Zr6FeTe2 (space group No. 189)
functional: DFT-r2SCAN
mean density of states in a window of roughly ±0.2 eV centred on E_F: 0.794 states/eV per atom

Tl4C3 (space group No. 166)
functional: DFT-PBE
volume per atom: 21 A^3/atom

CGeSi10 (space group No. 8)
functional: MACE-MPA-0 (machine-learned potential)
bulk modulus K: 77 GPa

Sn3C (space group P3m1)
functional: DFT-PBEsol
crystallographic density D_x: 6.663 g cm⁻³
avg. NN distance r_NN: 2.349 angstrom
unit-cell parameter a: 3.423 angstrom
c lattice constant: 9.040 angstrom
avg. 1NN shell distance (Sn site): 2.726 angstrom

ordered Cu2Ge0.5Si0.5O4 (space group No. 82)
functional: DFT-PBEsol
magnetic moment: 0.2 μB per atom

HfSe2 (space group No. 14), biaxial ε_∥ = -1%, (100) plane
functional: DFT-PBE
volume per atom: 23 A^3/atom

Fe5Co2Pd2Ni (space group No. 38)
functional: DFT-PBEsol
volume per atom: 12 A^3/atom

CoNi4Si10 (space group No. 12), +1.5% [010] uniaxial strain
functional: MACE-MPA-0 (machine-learned potential)
volume per atom: 13 A^3/atom

ordered In0.5Ga0.25Al0.25N (space group No. 156)
functional: SevenNet-0+D3(BJ) (machine-learned potential)
volume per atom: 13 A^3/atom

rhombohedral GeSe (space group No. 160)
functional: DFT-PBE
remark: without LO-TO splitting
highest Γ-point phonon frequency: 155 cm^-1
expt.: GeSe (gamma, hexagonal layered, P63mc): highest zone-centre phonon = 269 cm⁻¹ (Raman spectroscopy)

HfTaC2 (space group No. 166)
functional: revPBE
formation energy per atom: -0.9 eV/atom

Rh3Si2 (space group No. 164)
functional: DFT-r2SCAN
mean density of states in a window of roughly ±0.2 eV centred on E_F: 0.229 states/eV per atom

γ′-Ni3Al (space group No. 221)
functional: DFT-r2SCAN
magnetic moment: 0.2 μB per atom
expt.: saturation moment per atom = 0.0563 μB (magnetization measurement)

ordered BaZr0.5Ti0.5O3 (space group No. 123), biaxial ε_∥ = +1%, (100) plane
functional: DFT-PBE
remark: doubtful
orientationally averaged effective hole mass (harmonic average): 1.263 mₑ

Sn6SiC5 (space group No. 8)
functional: DFT-r2SCAN
volume per atom: 19 A^3/atom

ordered CdSe0.5Te0.5 (space group No. 156)
functional: DFT (LDA)
volume per atom: 30 A^3/atom

CoAl7 (space group No. 10), biaxial ε_∥ = +1.5%, (001) plane
functional: DFT-PBEsol
unit-cell parameter a: 4.790 angstrom
cell length b: 2.849 angstrom
c lattice constant: 8.824 angstrom
crystallographic density D_x: 3.418 g cm⁻³
avg. NN distance r_NN: 2.654 angstrom
smallest first-neighbour distance of aluminum: 2.560 angstrom

Na2LiS3 (space group No. 38), (001)-plane biaxial strain: +2%, cell clamped out of plane
functional: DFT-PBEsol
electron band mass: 0.35 mₑ

InGaNSb (space group No. 160)
functional: DFT-PBE
crystallographic density D_x: 5.913 g cm⁻³
avg. NN distance r_NN: 2.212 angstrom
unit-cell parameter a: 3.946 angstrom
c lattice constant: 20.01 angstrom
average nearest-neighbor distance at the 4-coordinate N site: 2.248 angstrom

ordered CdS0.5Se0.5 (space group No. 166), at a pressure of 2 GPa
functional: WC
remark: doubtful
mean density of states in a window of roughly ±0.2 eV centred on E_F: 0.129 states/eV per atom

YAlO3 (space group No. 12)
functional: DFT-PBE
avg. 1NN shell distance (Y site): 2.277 angstrom

ordered NiGe0.25Si0.75 (space group No. 6)
functional: DFT-r2SCAN
remark: doubtful: it includes the strain energy of another functional's geometry
formation energy per atom: -0.4 eV/atom

Ru3IrO8 (space group No. 65), biaxial ε_∥ = +1%, (010) plane
functional: LAK
mean density of states in a window of roughly ±0.4 eV centred on E_F: 0.490 states/eV per atom
energy relative to the unstrained structure: 4.121 meV/atom
half-trace of the in-plane stress tensor (compression negative): 6.298 GPa

Ta6AlGeC4 (space group No. 187)
functional: DFT-r2SCAN
mean density of states in a window of roughly ±0.4 eV centred on E_F: 0.303 states/eV per atom